Sr₃Ti₂SnO₉ (No. 123), +4.5% biaxial strain in the (001) plane, other dimensions held; PBE; mean electron effective mass 0.73 electron masses
rock-salt HfN, +1.2% biaxial strain in the (111) plane; PBE; density of states within about 0.2 eV of the Fermi level 0.304 states/eV per atom; mean Fermi velocity 10.74 10⁵ m/s; mean in-plane stress, positive in tension 5.019 GPa
TaAsBr (No. 160), at 1 GPa; PBE; density of states within about 0.2 eV of the Fermi level 0.505 states/eV per atom
GaP (R-3m); r2SCAN; energy relative to the zinc blende structure 149.2 meV/atom
LaPbAlTiO₆ (No. 131); PBEsol; formation energy -2.90 eV per atom
MgZnO₂ (No. 6); PBE; hole mass (harmonic mean over directions) 0.920 m_e
thortveitite (Sc₂Si₂O₇), -3% biaxial strain in the (001) plane; PBEsol; volume 11.2 Å³ per atom [observed: unstrained Sc2Si2O7 (C2/m): volume = 11.47 Å³/atom (diffraction)]
Ce₂YScO₆ (No. 156); PBEsol; formation energy -3.42 eV per atom
Al₂B₃As₅ (No. 160); PBEsol; formation energy 0.02 eV per atom
VAg3 (Pm-3m), +1% uniaxial strain along [111], other dimensions held; LDA; density of states within about 0.2 eV of the Fermi level 0.778 states/eV per atom; mean Fermi velocity 3.231 10⁵ m/s; spin polarisation near the Fermi level 33.68 %; largest spin moment on one atom 2.631 μB
TiMo₂B₆ (No. 166); PBEsol; bulk modulus 296 GPa
HfZrMo₂O₈ (No. 21); r2SCAN; volume 13.5 Å³ per atom
WMo₂ (No. 164), +3% uniaxial strain along [0001]; r2SCAN; volume 16.0 Å³ per atom
Pb₂GeS₃ (No. 164); PBEsol; formation energy -0.45 eV per atom
BN (No. 187); GW (G0W0@PBE); calculated smallest direct gap 6.110 eV [observed: BN (hexagonal (layered), P63/mmc): smallest direct gap = 6.42 eV (film, 300 K, photocurrent excitation spectroscopy)]
ZnGeO2 (Cm); rev-vdW-DF2; lattice constant a 4.982 Å; lattice constant b 4.652 Å; lattice constant c 9.252 Å; density 5.290 g/cm³; mean distance to the nearest neighbour 1.924 Å; β of the conventional cell 95.42 °
Cs2AgBiCl6 (P4/mmm); MACE-MPA-0 (machine-learned potential); bulk modulus 16 GPa
Fe₃C₄ (No. 227); PBE; net magnetic moment 0.44 μB per atom
Ge₂SSe (No. 11); HSE06@PBE; calculated smallest direct gap 1.613 eV [observed: Ge2SSe (alloy, Pnma): smallest direct gap = 1.38 eV (polarised absorption and photoreflectance)]
GaSb (No. 71); SCAN; calculated band gap 0.00 eV [observed: GaSb (sphalerite, F-43m): band gap = 0.7 eV]
La₂RuAlO₆ (No. 123); PET-OMAD-S (machine-learned potential); volume 11.6 Å³ per atom
TaVS₅ (No. 12); PET-MAD-S 1.6 (machine-learned potential); lowest optical phonon at the zone centre (negative if imaginary) -113.0 cm⁻¹
InAl₂BN₄ (No. 6), on the lattice of GaAl2BN4; PBEsol; mean electron effective mass 0.36 electron masses
ε-GaTe; PBE+D3(BJ); formation energy -0.30 eV per atom [observed: GaTe (C2/m): formation enthalpy = -78.8 kJ/mol (298 K, calorimetry)]